DFT results

compound; symmetry; system; functional; remark; result; measured
ordered Ge0.25Si0.75O2; Cmmm, no. 65; Bi-on-Si substitution (site 1 of 2), 1 in 12; DFT-PBEsol; -; "cell spin magnetic moment 0.924 μ_B; maximum atom-resolved spin moment 0.236 μ_B"; -
Se2S; C2, no. 5; -; r²SCAN+rVV10; doubtful: it includes the strain energy of another functional's geometry; enthalpy of mixing ΔH_mix with respect to pure P3221 selenium and P3221 sulfur 26.83 meV/atom; -
(100)-oriented Mg3H2Cl4 surface; I4/mmm, no. 139; 10.9 Å film; revPBE+D3(BJ); doubtful: it includes the strain energy of another functional's geometry; E_surf 0.38 J/m^2; -
2H-WS2; -; 2D sheet, 1 layer; r²SCAN+rVV10; -; ionization potential (IP) 5.90 eV; WS2 (R3m): ionisation energy 5.74 eV (film, 1 layer)
GaInPSb; R3m, no. 160; -; DFT-PBE; -; "cell parameter a 4.286 Å; lattice parameter c 21.43 Å; theoretical density 4.928 g/cm^3; ⟨d_NN⟩ 2.594 Å; smallest interatomic separation 2.559 Å"; -
antifluorite K2PtCl6; Fm-3m; (110) surface, 3.4 Å film; BLYP; -; ionization potential (IP) 6.35 eV; -
WO3; Pm-3m; neutral Cu interstitial, 32-atom cell; DFT-PBEsol; -; displacement d_max of the most displaced host atom 0.034 Å; -
HfZrO4; P21/c; (010) surface, 9.8 Å film; DFT-PBE; -; calculated bandgap energy 4.05 eV; -
iron boride FeB; Cmcm, no. 63; -; DFT-PBEsol; -; "DOS within ~0.2 eV of E_F 0.757 states/eV per atom; average electron speed at the Fermi level 2.887 10⁵ m/s; spin polarisation near the Fermi level -42.55 %; maximum atom-resolved spin moment 1.437 μ_B"; FeB (Pnma): ordered moment 1.1 μB (for Fe, 4 K, magnetisation)
(010)-oriented PtIrGeSi surface; P21/m, no. 11; 5.4 Å film; DFT-PBEsol; -; work function 4.79 eV; -
SnGeSi6C8; Cm, no. 8; -; DFT-PBE; -; "mean separation ⟨d⟩ between tin and its 4 closest neighbors 2.097 Å; mean separation ⟨d⟩ between germanium and its 4 closest neighbors 1.970 Å"; -
(10-11)-oriented In surface; R-3m, no. 166; 8.6 Å film; RPBE; doubtful: it includes the strain energy of another functional's geometry; E_surf 0.19 J/m^2; In (I4/mmm): mean surface energy 0.6 J/m²
ZrHfGe2O8; I-4, no. 82; -; SevenNet-0 (machine-learned potential); -; formation energy per atom -2.59 eV/atom; -
zirconium nitride ZrN; P63/mmc, no. 194; (10-10) face, 8.2 Å film; DFT-PBE; -; work function 2.64 eV; ZrN (Fm-3m): work function 3.9 eV
Co-Ni-Fe compound CoNi2Fe3; P3m1, no. 156; Pt-on-Ni substitution (next to 2 Co, 9 Fe and 3 Ni), 8.33% Pt; DFT-PBEsol; -; "DOS within ~0.4 eV of E_F 0.959 states/eV per atom; spin polarisation near the Fermi level -47.43 %; cell spin magnetic moment 64.42 μ_B; maximum atom-resolved spin moment 2.653 μ_B"; -
β-Sn3N4; P63/m, no. 176; C-on-N substitution (site 2 of 2), 1 in 16; SevenNet-0 (machine-learned potential); -; substitution energy 2.44 eV; -
Ga-jadeite (GaNaSi2O6); -; -; DFT-PBEsol; -; "cell parameter a 9.606 Å; lattice parameter b 8.724 Å; lattice parameter c 5.294 Å"; a = 9.555, b = 8.701, c = 5.269 Å (single crystal, 295 K, single-crystal X-ray diffraction, on the paper's own axes)
(11-20)-oriented AlBN2 surface; P3m1, no. 156; 4.3 Å film; DFT (LDA); -; ionization potential (IP) 5.22 eV; -
BiSbS3; -; neutral Sb-on-S antisite defect (next to 1 Bi and 2 Sb) in a sheet, 20-atom cell; AM05; -; "cell spin magnetic moment 0.937 μ_B; maximum atom-resolved spin moment 0.259 μ_B"; -
yttrium aluminum silicide YAlSi; Cmcm, no. 63; neutral Y-on-Al antisite defect, 36-atom cell, from the pure elements; PET-OMat-S (machine-learned potential); -; formation energy 0.69 eV; -
Pt-In-Al compound PtInAl; I-4m2, no. 119; neutral In vacancy, under +3.6% of biaxial strain in the (001) plane, 24-atom cell, from the pure elements; DFT-PBEsol; doubtful; formation energy 2.38 eV; -
barium zirconium titanium oxide Ba2ZrTiO6; Fm-3m, no. 225; -; rigid-ion Morse (force field); -; atomic volume 13.7 Å3/atom; -
ordered InAs0.75P0.25; P-43m, no. 215; Ge-on-As substitution, 1 in 12; DFT-PBEsol; doubtful: it includes the strain energy of another functional's geometry; substitution energy 1.11 eV; -
potassium iridium oxide K4IrO4; I4/m, no. 87; (100) face, 15.6 Å film; DFT-PBEsol; -; E_surf 0.54 J/m^2; -